Calculated properties

| crystal | symmetry | case | functional | remark | V/N [Å^3/atom] | measured |
|---|---|---|---|---|---|---|
| AgZnVO4 | I-4 | - | PET-OMAD-S (machine-learned potential) | - | 14.9 | - |
| WRu2Ni | P4/mmm | - | DFT-r2SCAN | - | 13.3 | - |
| Co2PdSn4 | R-3m | +0.75% biaxial strain in the (0001) plane | DFT-r2SCAN | - | 19.0 | - |
| LaCuAlSi2 | I4mm | - | DFT-r2SCAN | - | 18.4 | - |
| zinc-blende MgTe | - | -1% uniaxial strain along [001] | PET-MAD-S 1.6 (machine-learned potential) | - | 33.7 | unstrained MgTe (P63mc): volume = 32.42 Å³/atom (diffraction) |
| Sr2Ca2Mg2Sb2AsP | Cm | - | r2SCAN+D3(BJ) | - | 28.0 | - |
| La2C | P-3m1 | - | PET-OMat-S (machine-learned potential) | - | 27.5 | - |
| Zn3In2O6 | R3m | - | r2SCAN+D3(BJ)-ATM | - | 12.6 | - |
| HoCo3B2 | P6/mmm | +3% uniaxial strain along [11-20] | DFT-PBEsol | - | 10.6 | unstrained HoCo3B2 (P6/mmm): volume = 10.99 Å³/atom (diffraction) |
| Ag2ZnPbTe4 | I-42m | at 1 GPa | DFT-HSE06 | - | 32.4 | - |
| CaInI3 | Cmcm | - | DFT-PBEsol | - | 37.6 | - |
| L-Mg2NF | - | at 20 GPa | DFT-r2SCAN | - | 9.4 | Mg2NF (I41/amd) at ambient pressure: volume = 11.00 Å³/atom (diffraction) |
| Hg2Zn3S2Te3 | R3m | +1% biaxial strain in the (10-10) plane | Stillinger-Weber (force field) | - | 26.9 | - |
| Au2B | Pnnm | - | DFT-HSE06 | - | 15.5 | - |
| ScHfTi2Sb2 | I4mm | - | DFT-HSE06 | - | 20.3 | - |
| MgCdSTe | P3m1 | - | revTPSS | - | 29.4 | - |
| Li3Cl2At | Imm2 | -1.2% biaxial strain in the (001) plane | DFT-PBEsol | - | 24.2 | - |
| RuRhGa2 | P4/mmm | - | DFT-HSE06 | - | 13.4 | - |
| InAl2P2As | P3m1 | +4.5% biaxial strain in the (10-10) plane | DFT-r2SCAN | - | 24.3 | - |
| LuIr4Au | F-43m | - | r2SCAN+rVV10 | - | 16.6 | - |
| SrIrZn2 | R3m | - | HSE12s | - | 22.6 | - |
| Al2Ni3As | R-3m | - | DFT-r2SCAN | - | 12.5 | - |
| TaNb4 | R-3m | - | MACE-MPA-0 (machine-learned potential) | doubtful: it relaxed to a cell whose proportions differ from the given one's by over 8% | 18.3 | - |
| CaF2-type NiSi2 | - | -0.75% biaxial strain in the (110) plane | HISS | - | 12.7 | unstrained NiSi2 (Fm-3m): volume = 13.17 Å³/atom (diffraction) |